DFT results

Formula; Symmetry; Case; Theory; Remark; Result; experimental value
tetragonal Pt₂Ni (001) surface; I4₁/amd, No. 141; 11.4-Å-thick slab; r²SCAN; -; "D(E) averaged from about 0.2 eV below to about 0.2 eV above EF 1.061 states/eV per atom; degree of spin polarisation around EF -58.42 %; largest on-site spin moment 1.063 Bohr magnetons"; -
tetragonal TiNbMo₂Al₁₂; I4/mmm, No. 139; neutral antisite Nb on the Al sublattice (NbAl) (next to 8 Al and 4 Mo), 32-atom simulation cell, with respect to the elemental phases; LDA; doubtful: it includes the strain energy of another functional's geometry; formation enthalpy 0.54 eV; -
rhombohedral Y₃Zn₂Al₇; R3̄m, No. 166; neutral Y vacancy (VY) (20-fold site), 48-atom simulation cell, with respect to the elemental phases; LDA; doubtful: it includes the strain energy of another functional's geometry; formation enthalpy 2.91 eV; -
chalcopyrite AgGaS2; I-42d; Te substituting for Ag, 10% Te; RS-DDH; -; "theoretical maximum gap around the Fermi energy 1.403 eV; theoretical energy gap between occupied and unoccupied states 1.403 eV; total spin magnetic moment of the cell 1 Bohr magnetons; largest on-site spin moment 0.379 Bohr magnetons"; undoped AgGaS2 (I-42d): band gap = 2.73 eV
rhombohedral B₂PSb (112̄0) surface; R3m, No. 160; 6.9-Å-thick slab; PBEsol; -; valence band maximum below the vacuum level 5.08 eV; -
triclinic Si₂Te₂I; P1̄, No. 2; two-dimensional (2D) nanosheet, N = 4 layers; HSE12; -; theoretical Eg (direct) 2.712 eV; -
InGa4P3NSb; Cm; -; r²SCAN; doubtful: the cell and its end members may not have kept one structure; mixing enthalpy with respect to Imm2 InGa₄P₄Sb and Imm2 InGa₄N₄Sb 83.67 meV per atom; -
orthorhombic BiInSe₃ (100) surface; Pnma, No. 62; 4.9-Å-thick slab; PBEsol+D3(BJ); doubtful: it includes the strain energy of another functional's geometry; surface energy per unit area 0.53 J/m2; -
SnGe4Si9; R3m; neutral Si vacancy (site 8 of 9), 42-atom cell; OFR2; -; D(E) averaged from about 0.4 eV below to about 0.4 eV above EF 0.129 states/eV per atom; -
monoclinic Cd₂SnBr₆; C2/m, No. 12; two-dimensional (2D) nanosheet, N = 2 layers; HISS+SOC; -; theoretical energy band gap 3.70 eV; -
padmaite (PdBiSe); -; Pt replacing Pd (PtPd), 1-in-8 replacement; r²SCAN; -; D(E) averaged from about 0.4 eV below to about 0.4 eV above EF 0.394 states/eV per atom; -
tetragonal WRu₂; I4₁/amd, No. 141; -; r²SCAN; -; "a-axis lattice constant 3.816 Å; c-axis length 23.62 Å; mass density 14.91 g/cm3; mean NN distance 2.672 Å; shortest interatomic distance d_min 2.658 Å"; -
rhombohedral Cs₄AsI; R3̄m, No. 166; neutral As vacancy (VAs), 24-atom simulation cell, with respect to the elemental phases; LDA; doubtful: it includes the strain energy of another functional's geometry; formation enthalpy 2.66 eV; -
K2MgSnS4; I-42m; -; PBE0-1/3; -; theoretical energy band gap 5.03 eV; -
Mg2TaPt3; P4/mmm; -; r²SCAN; -; E_form -0.82 eV per atom; -
Ta5Mo4Pt; P4/mmm; -; r²SCAN+SOC; doubtful: it includes the strain energy of another functional's geometry; E_form -0.29 eV per atom; -